{"formula": "Ag5IO6", "sg": "R-3c", "case": "on the r2SCAN structure", "xc": "G0W0 from r2SCAN, plus r2SCAN's shift by spin-orbit coupling", "theoretical bandgap energy [eV]": 1.12, "measured": "band gap 1.4 eV (optical)"}
{"formula": "chalcopyrite AgGaSe2", "case": "geometry optimized with r2SCAN", "xc": "HSE06", "theoretical bandgap energy [eV]": 1.40, "measured": "band gap 1.8 eV (powder, optical band gap)"}
{"formula": "cubic ErPdBi", "sg": "F-43m", "xc": "HSE06+D3", "remark": "4f levels left out", "theoretical bandgap energy [eV]": 0.30}
{"formula": "AuSe", "sg": "C2/m", "xc": "r2SCAN", "cell parameter a [angstrom]": 8.768, "b-axis length [angstrom]": 3.692, "lattice parameter c [angstrom]": 6.373, "lattice angle β [deg]": 104.72, "measured": "a = 8.355, b = 3.663, c = 6.262 Å (X-ray diffraction, on the paper's own axes)"}
{"formula": "trigonal Ce2O3", "sg": "P-3m1", "xc": "PBE0", "theoretical direct gap E_g^dir [eV]": 3.71, "measured": "band gap 2.4 eV (optical measurement)"}
{"formula": "half-Heusler HfNiSn", "sg": "F-43m", "xc": "vdW-DF3-opt2", "polycrystalline shear modulus G [GPa]": 80.2, "effective isotropic Young modulus Y [GPa]": 201, "Poisson's ratio (polycrystalline average)": 0.252, "elastic modulus C11 [GPa]": 252, "elastic modulus C12 [GPa]": 76.1, "elastic modulus C13 [GPa]": 76.1, "measured": "shear modulus 65.9 GPa (half-Heusler, isotropic polycrystal, printed as c44, RUS), Young's modulus 161.1 GPa (half-Heusler, polycrystal, RUS), Poisson's ratio 0.223 (half-Heusler, polycrystal, hot-pressed)"}
{"formula": "tetragonal Tl2TeBr6", "sg": "P4/mnc", "xc": "r2SCANh", "heat of formation [eV/atom]": -0.71}
{"formula": "AgAlTe2", "sg": "I-42d", "xc": "r2SCAN, corrected for spin-orbit coupling", "heat of formation [eV/atom]": -0.43}
{"formula": "chalcopyrite CdGeAs2", "sg": "I-42d", "xc": "PBE0", "heat of formation [eV/atom]": -0.14, "measured": "formation enthalpy -64.8 kJ/mol"}
{"formula": "skutterudite CoAs3", "xc": "r2SCAN0", "bulk modulus B [GPa]": 127, "measured": "bulk modulus 101 GPa (skutterudite)"}
{"formula": "lacunar spinel AlV4S8", "sg": "F-43m", "xc": "rev-vdW-DF2", "theoretical bandgap energy [eV]": 0.00}
{"formula": "CaTa2O6", "sg": "Pnma", "xc": "r2SCAN+D3", "remark": "of the electrons alone, at long wavelengths", "refractive index": 2.14, "optical birefringence": 0.181}
{"formula": "chalcostibite CuSbS2", "xc": "revPBE", "heat of formation [eV/atom]": -0.20, "measured": "formation enthalpy -126.9 kJ/mol (powder, 298 K, EMF with a Cu+ solid electrolyte)"}
{"formula": "monoclinic Ca4GdO(BO3)3", "sg": "Cm", "xc": "RPBE", "remark": "of the electrons alone, at long wavelengths", "refractive index": 1.78, "optical birefringence": 0.0364, "measured": "size of the birefringence 0.033 (single crystal, at 1064 nm)"}
{"formula": "monoclinic SbTeI", "sg": "C2/m", "xc": "OFR2", "cell parameter a [angstrom]": 13.890, "b-axis length [angstrom]": 4.223, "lattice parameter c [angstrom]": 9.309, "lattice angle β [deg]": 129.39, "measured": "a = 13.698, b = 4.229, c = 9.191 Å (monoclinic, single crystal, single-crystal XRD, on the paper's own axes)"}
{"formula": "orthorhombic LaRh", "sg": "Cmcm", "xc": "revPBE+D3", "heat of formation [eV/atom]": -0.65, "measured": "formation enthalpy -113 kJ/mol (298 K, high temperature calorimetry)"}
{"formula": "orthorhombic CsCu2I3", "sg": "Cmcm", "xc": "HSEsol", "theoretical direct gap E_g^dir [eV]": 3.18}
{"formula": "tetragonal ZnMn2O4", "sg": "I4_1/amd", "xc": "HSE06", "theoretical direct gap E_g^dir [eV]": 3.18, "measured": "band gap 1.7 eV (spinel, p-type)"}
{"formula": "monoclinic WO3", "sg": "P21/c", "case": "on the r2SCAN structure", "xc": "DD-RSH-CAM with spin-orbit coupling", "theoretical direct gap E_g^dir [eV]": 3.69, "measured": "smallest direct gap 3.5 eV (direct optical gap, photoelectrochemical)"}
{"formula": "WOCl4", "sg": "I4", "xc": "r2SCAN+rVV10", "heat of formation [eV/atom]": -1.44, "measured": "formation enthalpy -671.1 kJ/mol (tetragonal, 298 K)"}
{"formula": "trigonal MnI2", "sg": "P-3m1", "xc": "HSEsol", "remark": "in its own antiferromagnetic order", "magnetic moment [μ_B/atom]": 0.00}
{"formula": "rock salt RbF", "xc": "PBE", "cell parameter a [angstrom]": 5.745, "measured": "a = 5.652 Å (fcc, 298 K)"}
{"formula": "rutile OsO2", "xc": "r2SCAN+rVV10", "spin magnetic moment of Os [μB]": 0.00}
{"formula": "tetragonal ErAu2", "sg": "I4/mmm", "xc": "rVV10", "heat of formation [eV/atom]": -0.90}